Simulation summary

With DFT-PBEsol, we obtain for lanthanum nickel carbide (LaNiC2) (space group Amm2) a ΔE_f of -0.30 eV/atom.
With DFT-r2SCAN, we obtain for lutetium scandium copper oxide (LuScCu2O4) (space group P-3m1) a ΔE_f of -2.57 eV/atom.
Calculations on CsRbLi2Hg2Se4 (space group Cmm2) with evGW0@PBEsol yield a computed electronic band gap of 3.41 eV.
With DFT-PBEsol, we obtain for cesium mercury phosphide (Cs4HgP2) (space group R-3m) a ΔE_f of -0.38 eV/atom.
Calculations on CoPt2Ni (space group C2/m) with MACE-MPA-0 (machine-learned potential) yield a volume of 13.7 Å^3/atom.
Calculations on LiBa2CuAs2 (space group P-6m2) with DFT-PBEsol (remark: doubtful: two programs disagree under PBEsol) yield a lattice thermal conductivity (κ_xx + κ_yy + κ_zz)/3 at 300 K of 2.014 W/mK, a phonon thermal conductivity perpendicular to the c-axis at 300 K of 2.063 W/mK, a κ_L along the c axis at 300 K of 1.916 W/mK and a directionally averaged lattice thermal conductivity at 300 K without isotope scattering of 2.026 W/mK.
With DFT-PBEsol, we obtain for barium copper cadmium sulfide (Ba2Cu2Cd2S5) (space group C2/m) (ε_[001] = +1%, uniaxial) a strain energy of 0.400 meV atom⁻¹ and a uniaxial stress (tension positive) of 0.561 GPa.
With DD-RSH-CAM+SOC, we obtain for Lu2O7Si2 (space group C2/m) (ε_biax = +3% in the (100) plane, all other strains zero) a computed min. direct gap of 8.466 eV. Measurements on unstrained Lu2O7Si2 (C2/m) find an optical gap of 7.15 eV (10 K, exciton peak in synchrotron VUV luminescence excitation).
Calculations on Be2Hg4Se5Te (space group Cm) with r2SCAN+SOC (remark: doubtful: it includes the strain energy of another functional's geometry) yield a ΔE_f of -0.43 eV/atom.
With vdW-DF3-opt1, we obtain for Ta3Mo5 intermetallic (space group Im-3m) (lattice parameters set to V3Mo5 values) a computed electronic band gap of 0.00 eV.
With DFT-r2SCAN, we obtain for strontium cadmium oxide (Sr2CdO3) (space group Imm2) ((001) in-plane biaxial strain of +2.4%) a volume of 16.3 Å^3/atom.
With DFT (LDA), we obtain for CdGeNa2S4 (space group I-4) an electron effective mass of 0.28 m_0.
With HISS, we obtain for BaAuGa3 intermetallic (space group I4mm) a density of states within about 0.2 eV of the Fermi energy of 0.335 states/eV per atom.
Calculations on strontium gold antimonide (SrAu4Sb) (space group F-43m) with DFT-r2SCAN (remark: without LO-TO splitting) yield a highest Γ-point phonon frequency of 173 cm⁻¹.
With HISS, we obtain for WPt2Cu (space group Cmmm) a density of states within about 0.4 eV of the Fermi energy of 0.308 states/eV per atom.
Calculations on ruthenium gold fluoride (RuAuF6) (space group R-3) with vdW-DF-C09 (remark: not the ground state; doubtful: it includes the strain energy of another functional's geometry) yield a ΔE_f of -1.49 eV/atom.
Calculations on O3P2Zr3 (space group Cmcm) with DFT-PBEsol yield a volume of 17.1 Å^3/atom.
Calculations on ordered AlP0.8As0.2 (space group I-4) with PET-OMat-S (machine-learned potential) (remark: without LO-TO splitting) yield a highest Γ-point phonon frequency of 423 cm⁻¹.
Calculations on CaCu2Sn2 intermetallic (space group C2/m) (-1.5% axial strain along [001] at fixed cross-section) with DFT-r2SCAN yield a minimum optical phonon frequency ω_min at the Γ point (imaginary modes negative) of 95.79 cm⁻¹.
Calculations on MoAu2 intermetallic (space group C2/c) with r2SCAN+rVV10 yield a volume of 16.5 Å^3/atom.
With DFT-HSE06, we obtain for zirconium hafnium niobium nitride (ZrHfNbN3) (space group P3m1) a K_0 of 295 GPa.
Calculations on AgSeO3 (space group P21/m) (+3% biaxial strain in the (001) plane) with AM05 yield a computed min. direct gap of 0.931 eV.
With r2SCAN+SOC, we obtain for Sr4ZnIn intermetallic (space group P4/mmm) (ε_[001] = +2.4%, uniaxial) a volume of 39.5 Å^3/atom.
With DFT-PBEsol, we obtain for BaIrNiAg (space group R3m) a density of states within about 0.2 eV of the Fermi energy of 0.757 states/eV per atom, an average electron speed at the Fermi level of 2.191 10⁵ m/s, a Hill shear modulus of 26.27 GPa, a modulus of elasticity (Hill average) of 70.16 GPa, a single-crystal elastic constant C11 of 149.0 GPa and a single-crystal elastic constant C12 of 54.79 GPa.
With optB88-vdW, we obtain for AuCs5O2Te (space group P4/mmm) (remark: without LO-TO splitting) a highest Γ-point phonon frequency of 540 cm⁻¹.
With PBEsol+DMFT, we obtain for Fe2CoPt3 intermetallic (space group P2/m) a computed electronic band gap of 0.00 eV.
Calculations on BeHg2Se2Te (space group Imm2) with DFT-r2SCAN yield a transverse sound velocity v_t of the polycrystalline aggregate of 1.692 km/s and a Debye temperature from elastic constants of 188.9 K.
Calculations on HfV5 intermetallic (space group Cmmm) with DFT-PBEsol (remark: without LO-TO splitting) yield a highest Γ-point phonon frequency of 259 cm⁻¹.
With vdW-DF-cx, we obtain for calcium tungsten oxide (CaWO4) (space group P2/c) ((100) in-plane biaxial strain of -1.6%) a volume of 12.3 Å^3/atom. Experiment gives unstrained CaWO4 (I41/a) a volume of 13.02 Å³/atom (298 K, diffraction).
With DFT-r2SCAN, we obtain for YCd2AsO6 (space group R3) a minimum optical phonon frequency ω_min at the Γ point (imaginary modes negative) of 80.57 cm⁻¹.
Calculations on CoGe2IrSi2 (space group R-3m) with DFT-HSE06 yield a density of states within about 0.2 eV of the Fermi energy of 0.270 states/eV per atom.
Calculations on O4SbSc (space group Cmmm) with LAK yield a ΔE_f of -2.69 eV/atom.